First-principles data

| crystal | space group | system | method | result | observed |
|---|---|---|---|---|---|
| Al4Se3S | P3m1 | - | PBE+D3(BJ) | density 3.293 g/cm³; mean distance to the nearest neighbour 2.417 Å; lattice constant a 3.684 Å; lattice constant c 16.17 Å; mean distance from the Al site to its 4 nearest neighbours 2.454 Å | - |
| strontium barium zirconium oxide (SrBaZr2O6) | P4/mmm | - | PBEsol | density 5.818 g/cm³; mean distance to the nearest neighbour 2.242 Å; lattice constant a 4.157 Å; lattice constant c 8.313 Å; mean distance from the Zr site to its 6 nearest neighbours 2.079 Å | - |
| Ga2AlN2Sb | Imm2 | - | PBEsol | density 5.129 g/cm³; mean distance to the nearest neighbour 2.056 Å; lattice constant a 3.088 Å; lattice constant b 3.179 Å; lattice constant c 20.86 Å; mean distance from the N site to its 4 nearest neighbours 1.944 Å | - |
| Sb | Pm-3m | - | PBEsol | density 7.091 g/cm³; mean distance to the nearest neighbour 3.055 Å; lattice constant a 3.055 Å; mean distance from the Sb site to its 6 nearest neighbours 3.055 Å | a = 3.16 Å (diffraction); Sb (rhombic): density = 6.62 g/cm³ |
| PdRu3Ge2Si2 | Pm | - | PBE | density 8.659 g/cm³; mean distance to the nearest neighbour 2.457 Å; lattice constant a 5.826 Å; lattice constant b 3.081 Å; lattice constant c 6.529 Å; β of the conventional cell 90.96 ° | - |
| PdPtSbAs | P3m1 | - | PBE | density 10.47 g/cm³; mean distance to the nearest neighbour 2.691 Å; lattice constant a 4.029 Å; lattice constant c 5.620 Å; mean distance from the As site to its 6 nearest neighbours 2.700 Å | - |
| In2Sb2SeTe5 | Cm | - | PBEsol | density 6.640 g/cm³; mean distance to the nearest neighbour 2.906 Å; lattice constant a 19.59 Å; lattice constant b 4.227 Å; lattice constant c 7.255 Å; β of the conventional cell 97.68 ° | - |
| D022 TaNi3 | I4/mmm | - | PBEsol | density 12.46 g/cm³; mean distance to the nearest neighbour 2.536 Å; lattice constant a 3.586 Å; lattice constant c 7.402 Å; mean distance from the Ni site to its 12 nearest neighbours 2.563 Å | a = 3.627, c = 7.455 Å (D022) |
| NaAg2SbS4 | I-42m | at 6 GPa | PBE | density 4.860 g/cm³; mean distance to the nearest neighbour 2.467 Å; shortest distance from Ag to its first shell of neighbours 2.544 Å; longest distance from Ag to its first shell of neighbours 2.544 Å; change in volume -19.73 % | - |
| MgSiO3 | Imm2 | - | r2SCAN | density 3.881 g/cm³; mean distance to the nearest neighbour 1.808 Å; lattice constant a 2.794 Å; lattice constant b 10.56 Å; lattice constant c 5.826 Å; mean distance from the Mg site to its 4 nearest neighbours 2.023 Å | MgSiO3 (phase not stated): density = 3.19 g/cm³ (monoclinic) |
| MnPTe3 | C2 | - | rev-vdW-DF2 | density 5.945 g/cm³; mean distance to the nearest neighbour 2.492 Å; lattice constant a 7.336 Å; lattice constant b 11.15 Å; lattice constant c 6.838 Å; β of the conventional cell 110.6 ° | - |
| Ti | P6/mmm | - | PBEsol | density 4.825 g/cm³; mean distance to the nearest neighbour 2.671 Å; lattice constant a 4.514 Å; lattice constant c 2.800 Å; shortest distance from Ti to another atom 2.606 Å | a = 4.625, c = 2.813 Å (ω, hexagonal, 298 K); Ti (phase not stated): density = 4510 kg/m³ (100 K) |